SrAl2Si2 (space group P-3m1, No. 164), (11-20) facet, t_film = 4.2 Å / PBE+D4 (remark: doubtful: it includes the strain energy of another functional's geometry) / surface energy per unit area 0.96 J/m²
BiSbSeTe2 (space group P2/m), I substituting for Te (next to 2 Bi and 1 Sb), 25% I / r²SCAN+D3(BJ) / lattice parameter a 7.782 Å / b lattice parameter 4.217 Å / c 10.41 Å / mean dopant–neighbour distance over the 3 closest atoms 3.236 Å / relative change in mean atomic volume 3.164 %
TaP (space group P-6m2) / GGA-PBEsol / lattice parameter a 3.282 Å / c 3.317 Å / ρ 11.37 g/cc / mean distance to the closest neighbouring atom 2.518 Å / average distance between P and its 6 nearest neighbours 2.518 Å [measured: TaP (I41md): density 11.1 g/cm³]
hexagonal nickel antimonide, substitutional Ge on the Sb site, 1/16 substitution / GGA-PBEsol / energy of substitution 0.10 eV
4H-silicon carbide, (10-10) facet, H-passivated thin film, t = 10.7 Å / PBEsol+D3 / EA 2.55 eV
NaCu4S4 (space group P-3m1) / WC / mean density of states in a window of roughly ±0.4 eV centred on EF 0.256 states/eV per atom
GaBAs2 (space group R3m, No. 160), (11-20) facet, t_film = 14.9 Å / GGA-PBE / mean distance to the closest neighbouring atom 2.177 Å / slab thickness between the outermost nuclei 14.15 Å / closest atom–atom distance 2.059 Å
MoSSe, substitutional Bi on the Mo site in a sheet, 1/12 substitution / optB86b-vdW (remark: doubtful) / workfunction 5.23 eV
vanadium disulfide (VS2) (space group P-3m1, No. 164) / PBE+D3(BJ) / volume per atom 16.0 A^3/atom
zinc-blende GaAs (space group F-43m), (110) surface, 12.1 Å film / HSEsol / EA 3.90 eV [measured: electron affinity 4.07 eV (single crystal, (110) face, photoelectric threshold minus gap)]
rock-salt TiC (space group Fm-3m), (001) surface, 12.9 Å film / PET-OMAD-S (machine-learned potential) / surface energy per unit area 1.96 J/m² [measured: TiC (Fm-3m): mean surface energy 1.19 J/m² (face)]
CdHgSe2 (space group P-4m2, No. 115), neutral Hg-on-Cd antisite defect, pure-element reservoirs, 32-atom supercell / vdW-DF-C09 (remark: doubtful: it includes the strain energy of another functional's geometry) / E_f 0.61 eV
GeSiC2 (space group P3m1, No. 156), neutral C-on-Si antisite defect (site 2 of 2), calculated in a cell of 32 atoms / HSE / calculated largest energy gap near the Fermi level 2.039 eV / calculated highest occupied to lowest unoccupied eigenvalue gap 2.039 eV
Ga2NP (space group P3m1), neutral N vacancy (site 1 of 2), 32-atom cell / r²SCAN / mean outward relaxation of the nearest neighbours around the defect 0.005 Å / maximum host-atom displacement 0.285 Å
CoCu (space group R-3m), (11-20) surface, 4.9 Å film / GGA-PBE / workfunction 3.79 eV
Zn2SSe (space group R3m, No. 160) / GLLB-SC / calculated energy band gap 2.69 eV
W4SSe7 (space group P3m1, No. 156), substitutional Fe on the W site (site 1 of 4), 1/12 substitution / PBE+D3(BJ) (remark: doubtful) / cell spin magnetic moment 2 μB / largest local magnetic moment (spin contribution) 1.376 μB
HfZrTaSe6 (space group Cm, No. 8), two-dimensional (2D) nanosheet, thickness of 2 layers / PBE+D3(BJ) / mean distance to the closest neighbouring atom 2.630 Å / height difference Δz between the highest and lowest atoms 9.387 Å / mean interlayer d-spacing 6.090 Å
Sb4SSe3Te2 (space group P1, No. 1), neutral Se-on-Te antisite defect (site 2 of 2), pure-element reservoirs, 30-atom supercell / PET-OMAD-S+D3(BJ) (machine-learned potential) / E_f -0.16 eV
zinc-blende mercuric selenide, (110) facet, t_film = 11.1 Å / PBE+D3(BJ) / ionization energy 5.31 eV [measured: HgSe (F-43m): ionisation energy 5.8 eV (photoelectric threshold)]
Mo3WSi8 (space group Immm), (010) surface, 3.9 Å film / GGA-PBE / mean density of states in a window of roughly ±0.2 eV centred on EF 1.067 states/eV per atom
WMoP2As2 (space group Cm) / r²SCAN+rVV10 / mean density of states in a window of roughly ±0.4 eV centred on EF 0.185 states/eV per atom
aluminum (Al), neutral interstitial C, calculated in a cell of 27 atoms / GGA-PBEsol / maximum host-atom displacement 0.052 Å
WCrSi4 (space group Cmmm, No. 65), (100) facet, t_film = 8.9 Å / DFT-LDA (remark: doubtful) / mean distance to the closest neighbouring atom 2.461 Å / slab thickness between the outermost nuclei 6.793 Å / closest atom–atom distance 2.399 Å
SnPtS4 (space group Imma, No. 74), (110) facet, t_film = 5.1 Å / PBE0@PBE / EA 5.01 eV
GeSi11 (space group C2, No. 5) / GGA-PBE / lattice parameter a 12.29 Å / b lattice parameter 5.492 Å / c 7.782 Å
In2PAs (space group P3m1, No. 156), (11-20) facet, t_film = 8.4 Å / GGA-PBEsol / ionization energy 5.25 eV
In3NPAs (space group P3m1, No. 156), (11-20) facet, t_film = 6.0 Å / GGA-PBEsol / calculated energy band gap 0.51 eV
TaNbC2 (space group P-6m2, No. 187), (11-20) facet, t_film = 7.6 Å / r²SCAN / workfunction 3.80 eV
In4AlP5 (space group R3m, No. 160) / PET-MAD-S 1.6 (machine-learned potential) / volume per atom 24.6 A^3/atom
cubic boron arsenide (space group F-43m, No. 216), (110) facet, t_film = 11.8 Å / GGA-PBE / calculated minimum direct band gap 1.300 eV [measured: bulk BAs (zinc blende, F-43m): smallest direct gap 4.12 eV (300 K, spectroscopic ellipsometry)]
hafnium orthosilicate (HfSiO4) (space group F-43m, No. 216), neutral O-site vacancy, pure-element reservoirs, 24-atom supercell / GGA-PBEsol (remark: doubtful) / E_f 6.08 eV